First-principles data

gallium(III) nitride (GaN), -1% (0001) biaxial strain / r²SCAN / calculated band gap Eg 2.40 eV; vs experiment: unstrained GaN (hexagonal, P63mc): band gap 3.4 eV
t-hafnia / LDA / calculated band gap Eg 4.43 eV; vs experiment: HfO2 (phase not stated): band gap 5.8 eV (approximate value)
YErV2O8 (space group I-4), +1.5% biaxial strain in the (001) plane / PBEsol / calculated band gap Eg 0.64 eV
In2Ga2SSe3 (space group P3m1), -1.5% biaxial strain in the (0001) plane / optB88-vdW / calculated band gap Eg 0.65 eV
ferrous iodide (FeI2), nanosheet, biaxially strained in plane by -1.2% / PW91 / calculated band gap Eg 0.00 eV
BaSnS2 (space group P21/c), +3% biaxial strain in the (010) plane / HSE06@PBE / calculated band gap Eg 2.38 eV; vs experiment: unstrained BaSnS2 (monoclinic, P21/c): band gap 2.4 eV
BaCaZrTiO6 (space group F-43m), on the lattice of BaPbZrTiO6 / rSCAN / calculated band gap Eg 2.82 eV
PtNa2Si2 (space group P-3m1, #164) / TPSS / calculated band gap Eg 0.00 eV
SnZrBa2O6 (space group Fm-3m, #225), sheared by +3.6% between the [001] and [110] axes / r²SCAN+SOC / calculated band gap Eg 4.75 eV; vs experiment: unstrained BaZr0.5Sn0.5O3 (alloy, Pm-3m): band gap 4.2 eV (UV-vis diffuse reflectance at room temperature)
Al3P2As (space group P3m1), -2.4% biaxial strain in the (0001) plane, other dimensions held / GW (G0W0@LDA) / calculated band gap Eg 1.61 eV
CdB2ZrO6 (space group R-3, #148), +2% (0001) biaxial strain / HSE06@PBE / calculated band gap Eg 5.25 eV
SnPbSe2 (space group R-3m, #166) / HSE06 / calculated band gap Eg 0.35 eV
ordered W0.5Mo0.5S0.5Te1.5 (space group Pmc2_1, #26) / r²SCAN+rVV10 / calculated band gap Eg 0.72 eV
Mo3Al8 (space group C2/m), -1% uniaxial strain along [010] / r²SCAN / calculated band gap Eg 0.00 eV
Na2KSbI6 (space group P4/m, #83) / r²SCAN / calculated band gap Eg 0.39 eV
AlInO3, nanosheet, using the GaAlO3 cell parameters / HSE06 / calculated band gap Eg 2.11 eV
ordered Ga0.5Al0.5As0.875Sb0.125 (space group Pm, #6) / HSE06@PBE / calculated band gap Eg 1.16 eV
Rb2Na2PBr (space group P4mm) / MS2 / calculated band gap Eg 0.60 eV
Ga2AlAs3 (space group Imm2) / HSE06@PBE / calculated band gap Eg 1.62 eV
Au2In (space group P63/mmc), at 10 GPa / PBE / calculated band gap Eg 0.00 eV
Cd2AsCl (space group P3m1, #156), pressure: 1.5 GPa / PBEsol / calculated band gap Eg 0.00 eV
ordered Sn0.5Ge0.5S0.25Se0.75 (space group Pm, #6), +3% (001) biaxial strain / rVV10 / calculated band gap Eg 0.92 eV
ZrTi3O8 (space group P-4m2), +3% uniaxial strain along [001] / PBEsol / calculated band gap Eg 2.14 eV
Zn5Ti3 (space group P4/mmm, #123) / PBEsol / calculated band gap Eg 0.00 eV